First-principles data

According to HSE12, a (11-20) slab of CuRh3 (P-6m2) (6.7-Å-thick slab) has an electron work function of 4.66 eV. At the DFT-PBEsol level, a (001) slab of PtZrSi2 (Cmcm) (9.8-Å-thick slab) shows a computed E_gap of 0.00 eV. According to DFT-r2SCAN, Ru substituting for Hf in HfSiO4 (I41/amd) (1 in 8) has a computed ε(lowest unoccupied) − ε(highest occupied) of 1.393 eV. At the DFT-r2SCAN level, Y on the Ba site (YBa) (site 2 of 2) in Sn2FeBa3O9 (P-3m1) (1 in every 9 substituted) shows a DOS within ~0.4 eV of EF of 0.056 states/eV per atom, a DOS spin polarization near EF of 96.16 %, a net spin magnetisation per cell of 13 μB and a largest on-site spin moment of 3.900 μB. According to DFT-r2SCAN, a (100) slab of AuY5Se4 (I4/m) (9.0-Å-thick slab) has an electron work function of 2.79 eV. According to DFT-r2SCAN, Nb on the Mg site (NbMg) in wurtzite-derived Mg2PN3 (1 in every 12 substituted) has a net spin magnetisation per cell of 3 μB. According to PET-MAD-S 1.6 (machine-learned potential), Au2Ag8Zn (C2/m) has an incompressibility of 91 GPa. At the DFT-HSE06 level, the (001) surface of Ba2AuSe (Pmmn) (9.4 Å film) shows a computed E_gap of 0.00 eV. According to r²SCAN+D4, Bi2Te3 (R3m) has a volume of 35.7 Å³/atom. In the lab, Bi2Te3 (R-3m) shows a volume of 33.87 Å³/atom (diffraction). At the DFT-PBEsol level, a (10-10) film of Sc6MnAs2 (about 12 Å thick (on the ordered crystal's own axes), with Hf for the outermost Sc) shows a net spin moment of 0.04 μ_B/atom. According to LAK, ZnIrLa (P-62m) (remark: doubtful: it includes the strain energy of another functional's geometry) has an enthalpy of formation of -0.69 eV/atom. At the DFT-PBEsol level, AlPt2MgBa (I-4m2) shows a softest optical mode frequency at q = 0 (negative if unstable) of 84.29 cm-1. At the r²SCAN+D3(BJ) level, a two-dimensional structure of HBiSe2O6 (Cc) (1 layer thick) shows an electron effective mass of 1.89 m₀. According to DFT-HSE06, a neutral Ru vacancy in TaRu3 (P63/mmc) (24-atom cell, Ru-rich) (remark: doubtful: it includes the strain energy of another functional's geometry) has an E_f of 2.37 eV. According to PET-OMat-S (machine-learned potential), MnSc2Ge2 (P4/mbm) (remark: not the ground state) has an enthalpy of formation of -0.64 eV/atom. According to PET-OMat-S (machine-learned potential), Co4Ir4Zr3HfSc4 (P-43m) has an incompressibility of 149 GPa. According to HSE03, a (100) slab of InK3Br4 (I4/mmm) (16.3-Å-thick slab) has a VBM depth below vacuum of 4.94 eV. According to DFT-PBEsol, LaSc3Al4O12 (Im-3m) (remark: doubtful: the cell and its end members may not have kept one structure) has an energy of mixing ΔE_mix (reference states: LaAlO3 and ScAlO3, both in space group Pm-3m) of 8.369 meV/atom. At the DFT (LDA) level, As substituting for Se (next to 6 Sn) in SrSn2Se3 (P-3m1) (1 in 12) (remark: doubtful: it includes the strain energy of another functional's geometry) shows a ΔE_sub of 1.24 eV. According to r²SCAN+SOC, a neutral Sn vacancy (next to 3 Sc, 6 Sn and 3 Zr) in Sc3ZrSn2N2 (P3m1) (32-atom cell) has a DOS within ~0.4 eV of EF of 0.435 states/eV per atom. At the DFT (LDA) level, P on the Ir site (PIr) in IrBa2O4 (I4/mmm) (1 in every 5 substituted) shows a DOS within ~0.4 eV of EF of 0.359 states/eV per atom. According to DFT-HSE06, the (100) surface of V3Mo (Immm) (9.0 Å film) has a computed E_gap of 0.00 eV. At the DFT-r2SCAN level, Ti3ZrHf4O4 (Cm) shows an enthalpy of formation of -1.92 eV/atom. At the DFT-PBEsol level, a (11-20) slab of NiCo2Ru (R3m) (7.6-Å-thick slab) shows a DOS within ~0.2 eV of EF of 1.435 states/eV per atom, a DOS spin polarization near EF of -33.04 % and a largest on-site spin moment of 1.876 μB. At the MACE-MPA-0 (machine-learned potential) level, NiBaSi (Cmce) shows a softest optical mode frequency at q = 0 (negative if unstable) of 43.67 cm-1. According to DFT-HSE06, a neutral vanadium-on-Mo antisite (site 1 of 3) in Mo6VTa (P4/mmm) (cell size N_atoms = 32) has a DOS within ~0.4 eV of EF of 0.423 states/eV per atom. At the DFT-PBEsol level, a neutral Ba vacancy (VBa) in Ga2Ni2Ba (Cmcm) (cell size N_atoms = 30) shows a DOS within ~0.4 eV of EF of 0.633 states/eV per atom. At the DFT-HSE06 level, a neutral Ge vacancy in YRhGe (Pnma) (24-atom cell, from the pure elements) (remark: doubtful: it includes the strain energy of another functional's geometry) shows an E_f of 2.87 eV. According to mBEEF, InPd4Pt2 (C2/m) (remark: doubtful: it includes the strain energy of another functional's geometry) has an enthalpy of formation of -0.29 eV/atom. According to r²SCAN+SOC, a neutral Si-on-S antisite (SiS) in Cu2AuSiS4 (I-42m) (32-atom supercell, elemental reference states) (remark: doubtful: it includes the strain energy of another functional's geometry) has an E_f of 1.84 eV. At the DFT-PBEsol level, Co8IrFe5 (Amm2) shows a volume of 11.0 Å³/atom. According to DFT-PBEsol, Sn2Ca3SrO8 (Amm2) has a volume of 14.0 Å³/atom.